Ni2GaSnAl (Cm, No. 8) / r²SCAN / atomic volume: 14.9 Å3/atom
GeAsSe (Pnna, No. 52), +2.25% biaxial strain in the (001) plane / PET-MAD-S 1.6+D3(BJ) (machine-learned potential) / atomic volume: 26.2 Å3/atom [lab value: unstrained GeAsSe (Pnna): volume 24.94 Å³/atom (diffraction)]
NiAuPd3Ga (P-6m2) / PBEsol / atomic volume: 14.5 Å3/atom
Cu2ZnGeS2Te2 (C2, No. 5), -1.2% biaxial strain in the (001) plane / PBEsol+D3(BJ) / atomic volume: 21.4 Å3/atom
orthorhombic inverse perovskite Ca3SiO (Pnma, No. 62), -0.5% biaxial strain in the (010) plane / PET-MAD-S 1.6 (machine-learned potential) / atomic volume: 20.6 Å3/atom [lab value: unstrained Ca3SiO (Pnma): volume 20.98 Å³/atom (diffraction)]
ZnTiF6 (zinc fluorotitanate) (Fm-3m, No. 225), at 8 GPa / PBEsol / atomic volume: 13.6 Å3/atom
wolframite-type magnesium wolframate, +0.5% biaxial strain in the (001) plane / PBEsol / atomic volume: 11.0 Å3/atom [lab value: unstrained MgWO4 (P2/c): volume 10.98 Å³/atom (diffraction)]
YbPt (Pm-3m, No. 221) / MS0 / atomic volume: 18.8 Å3/atom [lab value: YbPt (Pnma): volume 20.63 Å³/atom (diffraction)]
ordered Sn1.5Si1.5Pb (P3m1, No. 156), at 3 GPa / PET-OMAD-S (machine-learned potential) / atomic volume: 28.4 Å3/atom
ScBi (scandium monobismuthide) (Pm-3m, No. 221) / rMS-RPBEl / atomic volume: 25.8 Å3/atom
Hf6PtSn (R-3, No. 148) / PET-MAD-S 1.6 (machine-learned potential) / atomic volume: 20.4 Å3/atom
CdZrO3 (cadmium zirconate) (Pnma, No. 62) / r²SCAN / atomic volume: 12.7 Å3/atom
Gd2Rh3Al (R-3m, No. 166), at 7.5 GPa / PBEsol / atomic volume: 16.7 Å3/atom
BaTa4C6 (P4/mmm, No. 123) / vdW-DF3-opt2 / atomic volume: 15.0 Å3/atom
TiPdGeSi (Pmn21, No. 31) / MACE-MPA-0 (machine-learned potential) (remark: doubtful: it relaxed to a cell whose proportions differ from the given one's by over 8%) / atomic volume: 14.9 Å3/atom
V2Pd3Pt3 (Fmmm, No. 69) / r²SCAN / atomic volume: 14.7 Å3/atom